the RPA on formation and cohesion (on r2SCAN's orbitals) predicts that Ag2HfS3 (#64) has a RPA atomization energy per atom of 4.24 eV atom⁻¹ and a ΔE_f^RPA of -0.90 eV atom⁻¹. PBEsol+DMFT at 600 K with a fixed double counting predicts that CaCo2Ni3 (#65) has a percentage of magnetic-ion-derived states at the poorer edge of the DMFT gap E_g, reported as 0 if E_g is zero or set by a wide band of 0.00 % and a mean persistent Co moment (DMFT) of 0.95 Bohr magnetons. HSE06 hybrid DFT predicts that Cu3ScO6 (#65) has a calculated smallest direct gap of 1.83 eV, a theoretical density of 5.47 g/cc and a formation energy with respect to competing phases of 227 meV atom⁻¹. r2SCAN meta-GGA predicts that the (010) surface of La2Co2Rh3B4 (Fmmm) has a surface energy per unit area of 1.74 J m-2. Measurements on YN (Fm-3m) find a volume of 14.50 Å³/atom (diffraction). r2SCAN+rVV10 predicts that YN (#194) has a cell volume per atom of 17.0 Å³/atom. r2SCAN meta-GGA gives the (11-20) surface of Y4Mg3Tl (R-3m) a surface energy per unit area of 1.03 J m-2. HSE06 hybrid DFT gives SiSe (#62) a calculated band-gap energy of 0.83 eV. HSE06 hybrid DFT predicts that Na2MnSn3O8 (#160) has a calculated smallest direct gap of 2.52 eV, a theoretical density of 4.90 g/cc and a formation energy with respect to competing phases of 34 meV atom⁻¹. the RPA on the bulk modulus (on r2SCAN's orbitals) gives chalcopyrite CdSnP2 a RPA bulk modulus of 66.5 GPa. r2SCAN meta-GGA predicts that Th6Mn23-type Lu6Fe23 (Fm-3m) has a bulk modulus of 130 GPa. In experiments on Cs2Mn3S4 (Ibam), the volume is 26.86 Å³/atom (diffraction). r2SCAN meta-GGA predicts that Cs2Mn3S4 (#72) has a cell volume per atom of 26.5 Å³/atom. In the lab, Al2O3 (α, R-3c) shows a band gap of 8.8 eV (300 K). HSE06 hybrid DFT gives CaIrO3-type Al2O3 (Cmcm) a calculated band-gap energy of 6.49 eV.